Crystal; Space group; System; measured; Theory; Remark; Result
VOF2; P1; Fe substituting for V (site 4 of 4), 1 in 12; -; r2SCAN meta-GGA; -; "net spin moment of the cell 15 μB; largest spin moment on one atom 4.087 μB"
Zn2Cd3S5(100); C2; film thickness 13.4 Å; -; r2SCAN meta-GGA; -; surface energy 0.9 J/m2
Sc3Ru2Au; P4/mmm; neutral C interstitial, 24-atom cell; -; HSE06 hybrid DFT; -; density of states within about 0.4 eV of the Fermi level 0.311 states/eV per atom
Ti2HfMg3N6; C2/m; -; -; DFT (PBEsol); -; "hole mass (harmonic mean over directions) 0.413 m_e; shear modulus (Hill average) 153.2 GPa; Young's modulus (Hill average) 367.7 GPa; Poisson's ratio (Hill average) 0.201; longitudinal speed of sound in a polycrystal 8.347 km/s"
Zn3MgS2Te2; Pm; substitutional phosphorus on the sulfur site (next to 1 Mg and 3 Zn), 1 in every 8 substituted; -; r2SCAN meta-GGA; -; substitution energy 2.1 eV
Ni4Pt3Fe4Mn; Pmmm; -; -; r2SCAN meta-GGA; -; "density of states within about 0.4 eV of the Fermi level 0.592 states/eV per atom; spin polarisation near the Fermi level -54.52 %; largest spin moment on one atom 3.908 μB"
cubic perovskite TiSrO3; -; substitutional arsenic on the oxygen site, 1 in every 24 substituted; undoped TiSrO3 (perovskite, Pm-3m): band gap 3.3 eV; HSE06 hybrid DFT; doubtful: the cell's symmetry or starting geometry may have kept it from a lower structure; "computed widest gap near the Fermi level 0.555 eV; computed gap between filled and empty levels 0.555 eV"
ZnCd3S3Se(010); Cm; film thickness 4.1 Å; -; HISS; -; electron affinity 3.3 eV
Ta3Ti3C4Si2; P-3m1; neutral vacant silicon site, 48 atoms per supercell; -; r2SCAN meta-GGA; -; "mean outward shift of the defect site's first shell of neighbours 0.002 Å; largest shift of a host atom 0.108 Å"
KBr3; P-1; (001) surface, 14.0 Å film; -; N12-SX; -; ionization energy 6.8 eV
Ag3AsS3; R3c; -; band gap 2.0 eV (approximate); DFT (PBEsol); -; computed band gap 0.8 eV
Cu2PtMn; I4/mmm; -; -; r2SCAN meta-GGA; -; "density of states within about 0.4 eV of the Fermi level 0.341 states/eV per atom; spin polarisation near the Fermi level -15.82 %; largest spin moment on one atom 4.071 μB"
Fe3LaSr2O9; P-3m1; neutral vacant iron site (site 1 of 2), 45-site supercell, all Δμ = 0 relative to the elemental phases; -; r2SCAN+rVV10; -; formation energy 4.5 eV
Al2W3Ti3C4; P3m1; substitutional molybdenum on the titanium site (site 3 of 3), 16.7% Mo doping; -; r2SCAN meta-GGA; -; "lattice constant a 3.018 Å; lattice constant c 18.80 Å; mean distance from the doped site to its 6 nearest neighbours 2.191 Å; change in volume per atom 0.032 %"
Al12RhRu; Amm2; neutral vacant rhodium site, 56-site supercell, all Δμ = 0 relative to the elemental phases; -; r2SCAN+SOC; doubtful: it includes the strain energy of another functional's geometry; formation energy 3.8 eV
Pt7MgCa2P3; I-4m2; neutral vacant platinum site (site 2 of 4), 26-site supercell, all Δμ = 0 relative to the elemental phases; -; HSE06 hybrid DFT; doubtful: it includes the strain energy of another functional's geometry; formation energy 2.0 eV
CuRuTa; I4mm; substitutional manganese on the ruthenium site, 1 in every 9 substituted; -; DFT (PBEsol); -; density of states within about 0.4 eV of the Fermi level 0.478 states/eV per atom
PdIr3Ca2Ge4; P-4m2; neutral interstitial germanium, 30 atoms per supercell; -; r2SCAN meta-GGA; -; largest shift of a host atom 0.552 Å
PtCoO2; R-3m; Al substituting for Pt, 1 in 7; -; r2SCAN meta-GGA; doubtful; density of states within about 0.4 eV of the Fermi level 0.210 states/eV per atom
Sn8NiMn3; P422; -; -; MACE-MPA-0 (machine-learned potential); not the ground state; "shear modulus (Hill average) 34.05 GPa; Young's modulus (Hill average) 84.98 GPa; highest zone-centre vibration of the computed cell 171.9 cm⁻¹; Poisson's ratio (Hill average) 0.248; longitudinal speed of sound in a polycrystal 3.550 km/s; transverse speed of sound in a polycrystal 2.056 km/s"
PtCa2As2; -; film with its surfaces parallel to the (001) planes, ≈10-Å-thick layer with the outermost As substituted by P, indices in the ordered crystal's lattice basis; -; r2SCAN meta-GGA; -; work function 4.1 eV
Ag4Pt3Rh4Pd; Cm; -; -; r2SCAN meta-GGA; -; "density 13.90 g/cm³; mean distance to the nearest neighbour 2.706 Å; lattice constant a 9.552 Å; lattice constant b 5.529 Å; lattice constant c 8.424 Å; β of the conventional cell 124.5 °"
BiCa2As(110); P4/mmm; film thickness 12.5 Å; -; HSE06 hybrid DFT; doubtful: it includes the strain energy of another functional's geometry; surface energy 0.5 J/m2
W2NbTaC3; R3m; -; -; r2SCAN+SOC; -; density of states within about 0.4 eV of the Fermi level 0.432 states/eV per atom
SnIn2GeTe4; P2/m; neutral tin antisite on the germanium site, 32-site supercell, all Δμ = 0 relative to the elemental phases; -; BLYP; doubtful: it includes the strain energy of another functional's geometry; formation energy -0.1 eV
CaCu2As2; P4/nmm; (100) surface, 4.1 Å film; -; HSE06 hybrid DFT; -; work function 4.3 eV
ScZrN2; R-3m; (11-20) surface, 11.2 Å film; -; HISS; -; work function 2.3 eV
SnO; P212121; (010) surface, 8.2 Å film; SnO (P4/nmm): electron affinity 3.8 eV (printed film about 4 nm thick, UPS); EV93; -; electron affinity 3.0 eV
Ba2NiF6; P-3m1; -; -; HSE06 hybrid DFT; -; computed band gap 6.5 eV
Ga7InAs3Sb5; Pm; neutral vacant antimony site (site 2 of 5), 32-site supercell, all Δμ = 0 relative to the elemental phases; -; HSE06 hybrid DFT; doubtful: it includes the strain energy of another functional's geometry; formation energy 2.6 eV
TiHf2SiC4; P3m1; substitutional niobium on the titanium site, 1 in every 4 substituted; -; DFT-LDA; doubtful; "net spin moment of the cell 0.005 μB; largest spin moment on one atom 0.001 μB"
Tl2Se3(010); C2/c; film thickness 9.4 Å; -; DFT (PBEsol); -; surface energy 0.2 J/m2